| Formula | Symmetry | Functional | Calculated band gap [eV] | lab value |
|---|---|---|---|---|
| CaMgAgY | No. 216 | HSE06 | 0.00 | - |
| Cu2ZnGeSe4 | I-4 | SCAN | 0.21 | band gap 1.38 eV (powder, diffuse reflectance) |
| GdSbO4 | P2/c | HSE06 | 4.27 | - |
| LaRuP | No. 129 | PBEsol+DMFT | 0.00 | - |